DFT-PBEsol predicts that Zn2CaSb2 (space group P-3m1) has a calculated Eg of 0.0 eV. As measured, it has a band gap of 0.26 eV (polycrystal, thermal gap from the Seebeck maximum).
DFT-PBEsol predicts that MoTaN2(10-10) surface (space group P-3m1) (5.0 Å film) has a WF of 4.7 eV.
DFT-PBE predicts that manganese(II) sulfide (space group Fm-3m) (remark: doubtful: it includes the strain energy of another functional's geometry) has a formation energy per atom of -0.4 eV atom⁻¹. Experiment gives MnS (amorphous) a formation enthalpy of -51.1 kcal/mol (298 K, precipitated).
DFT-r2SCAN predicts that Ta2ZrC3(11-20) surface (space group P-3m1) (9.6 Å film) has an average nearest-neighbour interatomic distance of 2.172 Å, a slab thickness between the outermost nuclei of 8.016 Å and a closest atom–atom distance of 2.078 Å.
DFT-PBE predicts that tetragonal tungsten disilicide(110) surface (11.4 Å film) has an average nearest-neighbour interatomic distance of 2.550 Å, a slab thickness between the outermost nuclei of 9.222 Å and a closest atom–atom distance of 2.511 Å.
DFT (LDA) gives ullmannite nickel antimony sulfide a DOS within ~0.4 eV of EF of 0.481 states/eV per atom.
DFT-PBEsol predicts that O3-ScNaO2(11-20) surface (space group R-3m) (4.7 Å film) has an IP of 4.3 eV.
DFT-PBEsol predicts that a substitutional As impurity at the S site (site 2 of 2) in 4H-zinc sulphide (space group P63mc) (1 in 16) (remark: doubtful: the moment doesn't fit the electron count, so bands are partly filled on this k-mesh) has a total spin moment ms of the cell of 0.564 μ_B and a maximum atom-resolved spin moment of 0.141 μ_B.
DFT-r2SCAN predicts that the (11-20) surface of Be3ZnS2Te2 (space group R3m) (5.8 Å film) has a calculated Eg of 2.0 eV.
DFT-HSE06 gives Hf2TiSnO8 (space group P2) a calculated Eg of 4.7 eV.
DFT-PBEsol gives ordered In0.5Al0.5P(11-20) surface (space group P3m1) (6.0 Å film) a surface energy per unit area of 0.8 J m⁻².
r2SCAN+D3(BJ) predicts that Cl substituting for S in Nb2CS2 (space group R-3m) (1 in 14) has a substitution energy of -0.6 eV.
PET-OMat-S (machine-learned potential) predicts that MoTi(100) surface (space group Cmmm) (7.9 Å film) has a surface energy per unit area of 2.3 J m⁻².
DFT-PBE gives In substituting for Zn in MgZnO2 (space group R-3m) (1 in 7) a lattice constant a of 3.080 Å, a unit-cell parameter c of 15.06 Å, an average distance from the dopant site to its 6 nearest neighbors of 2.236 Å and a relative change in volume per atom of 4.337 %.
DFT-PBEsol gives Cd3SSe2(11-20) surface (space group P-3m1) (3.9 Å film) an average nearest-neighbour interatomic distance of 2.535 Å, a slab thickness between the outermost nuclei of 2.456 Å and a closest atom–atom distance of 2.482 Å.
DFT-PBE predicts that a substitutional As impurity at the Te site in cinnabar-type cadmium telluride (space group P3121) (1 in 12) has a lattice constant a of 4.610 Å, a unit-cell parameter c of 10.29 Å, an average distance from the dopant site to its 4 nearest neighbors of 2.644 Å and a relative change in volume per atom of -1.956 %.
DFT-PBEsol gives Al3Cu(010) surface (space group C2/m) (9.8 Å film) (remark: doubtful) a DOS within ~0.2 eV of EF of 0.312 states/eV per atom.
DFT-PBE predicts that V2Ti3Ge3 (space group P63/mcm) has a lattice constant a of 7.465 Å and a unit-cell parameter c of 5.056 Å.
DFT-PBEsol gives Pb3S2Se(110) surface (space group I4/mmm) (12.0 Å film) an average nearest-neighbour interatomic distance of 2.760 Å, a slab thickness between the outermost nuclei of 9.032 Å and a closest atom–atom distance of 2.702 Å.
DFT (LDA) gives a sheet of MnZnPCl (space group R3m) (2 layers) (remark: not the ground state; doubtful) a WF of 5.1 eV.
PBE+D3(BJ) predicts that a two-dimensional crystal of ordered W0.25Mo0.75S2 (space group Cm) (2 layers) has an energy of cleavage of 0.6 J m⁻².
DFT-r2SCAN predicts that neutral antisite Y on the Sc sublattice (site 2 of 4) in Al2Sc4YN7 (space group Cm) (42-atom cell, from the pure elements) has a ΔEf of 0.8 eV.
DFT-PBE gives a substitutional Mg impurity at the Na site in sodium yttrium sulfide (space group R-3m) (1 in 7) a calculated largest eigenvalue gap in the neighborhood of the Fermi level of 2.208 eV and a calculated E_LUMO − E_HOMO of 0.000 eV. As measured, NaYS2 (R-3m) has a band gap of 4.01 eV (doped, band edge in photoluminescence excitation).
DFT-r2SCAN gives W2RuZr3Si3 (space group Amm2) (remark: doubtful: it includes the strain energy of another functional's geometry) a formation energy per atom of -0.7 eV atom⁻¹.